{"compound": "Rh2Pt3Cu2", "space_group": "R3m", "system": "at 4 GPa", "method": "r2SCAN", "cell volume per atom [Å^3/atom]": 13.7}
{"compound": "La2Ni3", "space_group": "Cmce", "system": "-1% uniaxial strain along [001]", "method": "r2SCAN", "cell volume per atom [Å^3/atom]": 18.9, "measured": "unstrained La2Ni3 (Cmce): volume 19.68 Å³/atom (diffraction)"}
{"compound": "InGaTe3", "space_group": "P63/mmc", "method": "r2SCAN", "cell volume per atom [Å^3/atom]": 32.3}
{"compound": "HgAt", "space_group": "Fm-3m", "method": "r2SCAN", "cell volume per atom [Å^3/atom]": 36.1}
{"compound": "C16H2Br2F10N4", "space_group": "P-1", "system": "pressure: 4 GPa", "method": "r2SCAN+D3(BJ)", "cell volume per atom [Å^3/atom]": 10.3, "measured": "C16H2Br2F10N4 (P-1) at ambient pressure: volume 12.45 Å³/atom (100 K, diffraction)"}
{"compound": "AlB4NP4", "space_group": "R3m", "system": "pressure: 10 GPa", "method": "HSE06", "cell volume per atom [Å^3/atom]": 11.0}
{"compound": "Hf3ZrS5Te3", "space_group": "P3m1", "system": "(0001) in-plane biaxial strain of +2.4%", "method": "r2SCAN+D3(BJ)", "cell volume per atom [Å^3/atom]": 26.2}
{"compound": "dibarium trisilicate", "space_group": "P21", "system": "(001) in-plane biaxial strain of -0.75%", "method": "r2SCAN", "cell volume per atom [Å^3/atom]": 15.6, "measured": "unstrained Ba2Si3O8 (P21): volume 15.67 Å³/atom (diffraction)"}
{"compound": "BaMg2Si2O7", "space_group": "C2/c", "system": "+2% [100] uniaxial strain", "method": "r2SCAN", "cell volume per atom [Å^3/atom]": 13.3, "measured": "unstrained BaMg2Si2O7 (C2/c): volume 13.19 Å³/atom (diffraction)"}
{"compound": "CaFeSi2", "space_group": "Cmcm", "method": "r2SCAN", "cell volume per atom [Å^3/atom]": 17.6}
{"compound": "Hf2FeN", "space_group": "P63/mmc", "method": "PBEsol", "cell volume per atom [Å^3/atom]": 13.8}
{"compound": "Ba2SnSb2", "space_group": "Immm", "method": "MACE-MPA-0 (machine-learned potential)", "cell volume per atom [Å^3/atom]": 36.2}
{"compound": "Ti2SiGe", "space_group": "Pmmm", "method": "LAK", "cell volume per atom [Å^3/atom]": 15.6}
{"compound": "TiOsFeAl", "space_group": "F-43m", "method": "MACE-MPA-0 (machine-learned potential)", "cell volume per atom [Å^3/atom]": 13.6}
{"compound": "CaLaGaSi", "space_group": "Amm2", "method": "PET-OMat-S (machine-learned potential)", "cell volume per atom [Å^3/atom]": 26.2}
{"compound": "Mo3VSe4Te4", "space_group": "Pm", "method": "r2SCAN+rVV10", "cell volume per atom [Å^3/atom]": 23.3}